| formula | space group | case | functional | remark | calculated band gap [eV] | expt. |
|---|---|---|---|---|---|---|
| antifluorite Li$_2$O | - | -1% (111) biaxial strain | HSE06@PBE | - | 6.69 | unstrained Li2O (Fm-3m): band gap = 8.0 eV |
| Nb6SiC2N3 | Amm2 | - | rVV10 | - | 0.00 | - |
| monoclinic YSc$_2$AlN$_4$ | C2/m | - | DFT-LDA | doubtful: the gap is so narrow that the bands may be crossed or inverted | 0.14 | - |
| cubic ordered Na$_{0.5}$K$_{1.5}$S | Fd-3m | fixed NaAg$_3$S$_2$ cell | HSE06@PBE | - | 2.21 | - |
| ZrNbSi4 | C2/m | - | r2SCAN meta-GGA | - | 0.00 | - |
| HfSSe | P3m1 | - | GW (G₀W₀@PBE) | - | 1.32 | - |
| tetragonal HfO$_2$ | P4$_2$/mnm | fixed TiO$_2$ cell | PBEsol+U | - | 4.11 | unstrained HfO2 (phase not stated): band gap = 5.9 eV |
| orthorhombic BaTeF$_6$ | Fdd2 | uniaxially strained by +1% along [010] | HSE06@PBE | - | 7.17 | - |
| hexagonal TiCd$_2$ | P6$_3$/mmc | fixed TiZn$_2$ cell | DFT (PBE) | - | 0.00 | - |
| ζ′-Ag$_2$Ga | - | -0.5% (0001) biaxial strain | DFT (PBE) | - | 0.00 | - |
| rhombohedral CuSbTe$_2$ | R-3m | - | DFT (PBEsol) | - | 0.00 | - |
| MoSe2 | - | sheet | WC | - | 1.59 | - |